Formula & Symmetry & Method & Remark & Result & experiment \\
\hline
wurtzite CdS & - & PBEsol & without LO-TO splitting & highest zone-center phonon frequency 295 cm-1 & CdS (F-43m): highest zone-centre phonon 246 cm⁻¹ (film, 4.1 nm, 100 K, in situ resonant Raman) \\
c-ZrO2 & - & GAM & - & volume 11.3 Å³/atom & volume 11.34 Å³/atom (diffraction) \\
intermetallic SrTiIrGa & No. 216 & r2SCAN & doubtful: two programs disagree under PBEsol & mean electron effective mass 0.94 m_e & - \\
D022 VNi3 & - & r2SCAN & - & density of states within about 0.2 eV of the Fermi level 0.617 states/eV per atom; mean Fermi velocity 2.906 10⁵ m/s & - \\
intermetallic YPt2Al3 & No. 191 & SOGGA & - & formation energy -0.99 eV/atom & - \\
lithium rubidium telluride (LiRbTe) & No. 216 & PET-OMAD-S (machine-learned potential) & - & formation energy -0.78 eV/atom & - \\
intermetallic Mg2Sr & No. 227 & r2SCAN & doubtful & density of states within about 0.2 eV of the Fermi level 0.750 states/eV per atom & - \\
strontium iridium germanide (Sr2IrGe) & No. 160 & LDA & - & volume 31.1 Å³/atom & - \\
intermetallic LiIn5 & No. 123 & PET-OMat-S (machine-learned potential) & - & shear modulus (Hill average) 8.16 GPa; Young's modulus (Hill average) 22.62 GPa; elastic constant C11 50.96 GPa; elastic constant C12 24.27 GPa; elastic constant C13 26.74 GPa; elastic constant C33 40.02 GPa & - \\
Ga7NSb6 & No. 160 & LDA & - & density of states within about 0.4 eV of the Fermi level 0.145 states/eV per atom & - \\
cadmium manganese phosphide (CdMnP) & No. 129 & PBEsol & without LO-TO splitting & highest zone-center phonon frequency 373 cm-1 & - \\
cesium potassium selenide (CsKSe) & No. 166 & r2SCAN & - & formation energy -1.28 eV/atom & - \\